When tetragonal MnB2O4 (I-4, #82) is calculated with r²SCAN+U+rVV10, the V/N is 8.7 Å3/atom.
We ran r²SCAN on monoclinic Ni3CoGe3Sb (Pm, #6) and found that its V/N is 14.1 Å3/atom.
When rhombohedral Nb4GdC5 (R-3m, #166) is calculated with r²SCAN, the V/N is 12.1 Å3/atom.
In the lab, Ag3RbTe2 (C2/m) shows a volume of 28.47 Å³/atom (diffraction). When monoclinic Ag3RbTe2 (C2/m, #12) is calculated with r²SCAN+rVV10, the V/N is 28.1 Å3/atom.
When monoclinic Ba2BN2H3 (Cm, #8) is calculated with r²SCAN, the V/N is 15.8 Å3/atom.
We ran PBE on hexagonal ZrMg (P-6m2, #187) and found that its V/N is 22.4 Å3/atom.
We ran r²SCAN on cubic Mn4C (Pm-3m, #221) and found that its V/N is 12.8 Å3/atom.
We ran PBE on hexagonal Sn6Mn6Sc (P6/mmm, #191) and found that its V/N is 17.4 Å3/atom.
We ran r²SCAN on tetragonal AgCaN (P4/mmm, #123) and found that its V/N is 17.1 Å3/atom.
We ran r²SCAN on RbSCN (Cm) and found that its V/N is 27.9 Å3/atom.
When Li2NbH7 (I4/mmm) is calculated with r²SCAN, the V/N is 8.6 Å3/atom.
When Hf4OsCu3 (I41/amd) is calculated with PBE, the V/N is 17.2 Å3/atom.
Experiment gives NiSO4·H2O (C2/c) a volume of 9.50 Å³/atom (193 K, diffraction). We ran r²SCAN+U on NiSO4·H2O (C2/c) and found that its V/N is 9.6 Å3/atom.
When NiPd8Al (Cmmm) is calculated with PBE, the V/N is 14.7 Å3/atom.
When trigonal MgBa2Cl6 (P-31m, #162) is calculated with r²SCAN0, the V/N is 30.9 Å3/atom.
When ThMn12-type Fe12La is calculated with r²SCAN, the V/N is 13.7 Å3/atom.
We ran r²SCAN+rVV10 on monoclinic Ni2MnP2 (P2_1/m, #11) and found that its V/N is 13.7 Å3/atom.
When trigonal Ti2BaRaS6 (P3m1, #156) is calculated with r²SCAN, the V/N is 23.9 Å3/atom.
We ran r²SCAN on Mn2Ni4AlGe (R-3m) and found that its V/N is 12.0 Å3/atom.
Experiment gives Co5Th (P6/mmm) a volume of 14.43 Å³/atom (diffraction). We ran r²SCAN on CaCu5-type Co5Th and found that its V/N is 14.1 Å3/atom.
Experimentally, GdTaO4 (P2/c) has a volume of 12.61 Å³/atom (diffraction). When M'-gadolinium tantalate is calculated with r²SCAN, the V/N is 12.6 Å3/atom.
When monoclinic V2NbFeO8 (Cm, #8) is calculated with r²SCAN+U, the V/N is 12.2 Å3/atom.
When cubic VLiK2F6 (Fm-3m, #225) is calculated with r²SCAN+U, the V/N is 12.8 Å3/atom.
We ran r²SCAN on rhombohedral TmOF and found that its V/N is 12.4 Å3/atom.